Formula; Symmetry; Case; Functional; Remark; Result; expt.
hexagonal AsBrW; P-6m2, No. 187; -; rSCAN; doubtful: it includes the strain energy of another functional's geometry; enthalpy of formation 0.2 eV per atom; -
orthorhombic Ba2O6SnTi; Amm2, No. 38; -; HSEsol; -; theoretical min. direct gap 4.132 eV; -
SI2; P42/mnm; -; r²SCAN+D3(BJ); -; volume per atom 38 Å^3/atom; -
tetragonal BeC2Co5Zr2; P4/mbm, No. 127; -; PBE; -; "a-axis length 8.512 Å; unit cell dimension c 2.995 Å"; -
monoclinic CrNb2Se4; C2/m, No. 12; +2% strain along the [100] axis, no transverse cell relaxation; GFN1-xTB (tight binding); -; theoretical bandgap 0.0 eV; -
trigonal ZnSiN2 (zinc silicon nitride); P3m1, No. 156; +2% strain along the [0001] axis, no transverse cell relaxation; LDA; -; theoretical min. direct gap 0.997 eV; -
trigonal CoNiRuSi6; P3m1, No. 156; -; PET-OMat-S (machine-learned potential); -; second-order elastic constant C44 47.44 GPa; -
trigonal Co3Ni2Pd5; P3m1, No. 156; uniaxial [11-20] strain of +3%; PBE; -; mean transverse strain ε_trans -1.001 %; -
tetragonal tungstic oxide; P4/nmm, No. 129; (001) biaxial strain, ε = +1.6%; PET-MAD-S 1.6 (machine-learned potential); -; lowest Γ-point phonon frequency excluding acoustic modes (imaginary reported as negative) -213.6 cm^-1; -
Lu3GaO6; R3; -; MACE-MPA-0+D3(BJ) (machine-learned potential); -; volume per atom 12 Å^3/atom; -
tetragonal C2CdInLa6; P4/mmm, No. 123; -; PBEsol; -; DOS within ~0.2 eV of E_F 1.009 states/eV per atom; -
θ-aluminium oxide; C2/m, No. 12; (001) biaxial strain, ε = -3%; HSE06@PBE; -; theoretical min. direct gap 7.187 eV; unstrained Al2O3 (α, R-3c): band gap 8.8 eV (direct)
trigonal Al2C4Ta3Ti3; P3m1, No. 156; -; MACE-MPA-0 (machine-learned potential); -; "second-order elastic constant C44 125.9 GPa; Poisson's ratio (Hill) 0.230; longitudinal wave speed c_L in a polycrystal 6.556 km s⁻¹; polycrystalline transverse sound velocity 3.881 km s⁻¹; Debye temperature from elastic constants 545.3 K"; -
TiO2; Fd-3m; -; revTPSS; -; theoretical bandgap 1.9 eV; TiO2 (anatase, I41/amd): band gap 3.2 eV
monoclinic SiO2 (silicon dioxide); C2/c, No. 15; -; PBE; doubtful; hole effective mass (harmonic mean over directions) 2.586 m0; -
CdHgZn2S4; P3m1; -; PBE; without LO-TO splitting; highest optical phonon frequency at Γ 319 cm^-1; -
rhombohedral ordered ScIn0.5Ga0.5O3; R3, No. 146; uniaxial [11-20] strain of -1.5%; MACE-MPA-0 (machine-learned potential); -; "strain energy per atom 1.677 meV atom⁻¹; tension-positive uniaxial stress -2.961 GPa"; -
rhombohedral MoO6V3; R3, No. 146; -; r2SCAN; doubtful; "density 5.576 g/cm^3; mean nearest-neighbor separation 1.973 Å; a-axis length 4.974 Å; unit cell dimension c 14.38 Å; mean V-site bond distance (CN = 6) 2.016 Å"; -
monoclinic Au10CdSn; C2, No. 5; (001) biaxial strain, ε = -0.75%; PBEsol; -; volume per atom 18 Å^3/atom; -
orthorhombic GeS; Pnma; +1.2% biaxial strain in the (100) plane; HSE06@PBE; -; theoretical bandgap 1.9 eV; unstrained GeS (Pnma): band gap 1.65 eV
orthorhombic Ir2ReSi2Y; Cmmm, No. 65; -; PET-OMat-S (machine-learned potential); -; enthalpy of formation -0.7 eV per atom; -
WVSe4; P21/c; spins ferromagnetic; HSE06; -; theoretical bandgap 0.0 eV; -
tetragonal K3O8Ta; I-42m, No. 121; (001) biaxial strain, ε = -0.8%; r2SCAN; doubtful; hole effective mass (harmonic mean over directions) 3.798 m0; -
monoclinic ordered HgS0.25Se0.25Te0.5; Cm, No. 8; -; PET-OMat-S (machine-learned potential); -; volume per atom 33 Å^3/atom; -